Simulation summary

formula; space group; system; lab value; theory; remark; result
tetragonal TiTaO₄; #119; -; -; DFT (PBE); -; "length of lattice vector a 3.928 angstrom; c 9.894 angstrom; ρ_calc 6.369 g cm⁻³; nearest-neighbor distance averaged over all atoms 2.007 angstrom; shortest O–X distance (X in the first shell) 2.000 angstrom; first-shell O bond distance (max.) 2.097 angstrom"
monoclinic RuCoNi; #12; uniaxial [010] strain of +3%; -; DFT (PBEsol); doubtful: two programs disagree under PBEsol; net spin moment 0.53 Bohr magnetons per atom
NiH₂O₂; -; sheet; -; DFT (PBEsol); -; average electron effective mass 0.71 m₀
orthorhombic Nb₃WSi₈; #71; -; -; MACE-MPA-0 (machine-learned potential); -; lowest optical phonon frequency at Γ (imaginary shown as negative) 135.5 1/cm
anticotunnite Na₂S; -; -; Na2S (Fm-3m): volume = 23.39 Å³/atom (diffraction); DFT (PBEsol); -; V/N 21.0 Å³/atom
orthorhombic TiWAl₂; #47; sheared by +2.25% between the [001] and [010] axes; -; DFT (r2SCAN); -; "mean density of states in a window of roughly ±0.2 eV centred on E_F 0.462 states/eV per atom; mean magnitude of the group velocity on the Fermi surface 4.555 10⁵ m/s; strain energy 3.046 meV atom⁻¹; shear stress component 2.790 GPa"
LaI₂; -; sheet, biaxial strain ε_∥ = +3.2%; -; DFT (PBEsol); -; "mean density of states in a window of roughly ±0.2 eV centred on E_F 0.427 states/eV per atom; strain energy 21.62 meV atom⁻¹; average in-plane stress (tensile positive) 2.047 N/m"
orthorhombic NiSi; #59; uniaxial [010] strain of +1.5%; -; DFT (r2SCAN); -; "mean density of states in a window of roughly ±0.2 eV centred on E_F 0.254 states/eV per atom; mean magnitude of the group velocity on the Fermi surface 6.047 10⁵ m/s"
orthorhombic ordered Sn₀.₅Ge₀.₂₅Si₀.₂₅O₂; #65; -; -; DFT (PBE); -; "length of lattice vector a 6.427 angstrom; b lattice parameter 6.566 angstrom; c 6.070 angstrom; ρ_calc 6.043 g cm⁻³; nearest-neighbor distance averaged over all atoms 1.882 angstrom"
CsICl2; R-3m; -; volume = 35.27 Å³/atom (diffraction); MACE-MPA-0 (machine-learned potential); -; V/N 39.1 Å³/atom
ordered WSe₁.₅Te₀.₅; -; sheet; -; DFT (PBE); doubtful; CBM depth below vacuum 3.35 eV
MnP-type PdGe; #62; uniaxial [001] strain of -2.25%; -; PBE+SOC; doubtful: the k-mesh, or the interpolation on it, may be too coarse; mean density of states in a window of roughly ±0.2 eV centred on E_F 0.247 states/eV per atom